First-principles data

| formula | symmetry | system | theory | remark | result | experiment |
|---|---|---|---|---|---|---|
| BaGa₂Sb₂(1 0 0) surface | Pnma | - | r2SCAN+rVV10 | - | ionization potential 3.56 eV | - |
| PtAuAsS₂(0 1 0) surface | Cmc2₁ | - | r²SCAN | may be polar | E_surf 0.52 J/m² | - |
| Mg₂Ag₅Zn₅ | C2/m | - | r2SCAN+rVV10 | - | heat of formation -0.08 eV/atom | - |
| ZnPo (zinc polonide) | F4̄3m | - | r²SCAN | - | crystallographic density Dx 7.20 g/cm³; formation energy ΔEcp relative to the most competing phases -304 meV atom⁻¹; cohesion energy 2.14 eV/atom | density 7.2 g/cm³ (sphalerite) |
| Sc₃MgN | Pm3̄m | - | RPA on RPBE's orbitals, for r2SCAN's lowest face | - | surface formation energy calculated within the random-phase approximation (RPA) 1.32 J/m² | - |
| trirutile cobalt tantalate | - | - | r²SCAN | - | heat of formation -2.69 eV/atom | - |
| Ba₄Zr₃O₁₀ | I4/mmm | - | r²SCAN | - | theoretical smallest direct gap 3.87 eV | - |
| TaTe₄ (tantalum tetratelluride) | P4/mcc | (1 1 0) facet | PBEsol | - | WF 4.00 eV | - |
| K₂CuAsSe₄ | Fddd | neutral vacancy on the Cu sublattice | r²SCAN | - | vacancy-induced Δμ_tot 0.94 Bohr magnetons | - |
| Co₆Si₂B | P6̄2m | - | r²SCAN | - | shear modulus μ 100 GPa; modulus of elasticity 262 GPa | - |
| FeSi-type ruthenium monosilicide | - | - | HSE06 | - | theoretical smallest direct gap 0.83 eV; theoretical band gap including spin-orbit coupling 0.65 eV; crystallographic density Dx 8.35 g/cm³; formation energy ΔEcp relative to the most competing phases -105 meV atom⁻¹ | band gap 0.31 eV (activated resistivity), density 8.3 g/cm³ (cubic, T^4) |
| beta-cobalt orthosilicate | - | - | r2SCAN+U | - | maximum local magnetic moment 2.62 Bohr magnetons; magnetic polarization J 0.00 T; energy by which FM order is favored over the best competing order -11 meV per magnetic atom | Co2SiO4 (Pnma): ordered moment 3.35 μB (single crystal, for Co, Co2 site (4c), neutron diffraction) |
| CuCdF₄ | I4/mcm | - | r2SCAN+U+rVV10 | - | crystallographic density Dx 5.81 g/cm³; formation energy ΔEcp relative to the most competing phases -10 meV atom⁻¹ | - |
| DyCu₄Al₈ | I4/mmm | - | revTPSS | - | atomic volume 14.9 Å³ per atom | - |
| Hg2GeSiAs4 | I-4 | - | HSE06 | - | theoretical smallest direct gap 0.08 eV; theoretical band gap including spin-orbit coupling 0.00 eV | - |
| Ti₅In₂O₂ | Imma | - | r²SCAN | - | heat of formation -1.32 eV/atom | - |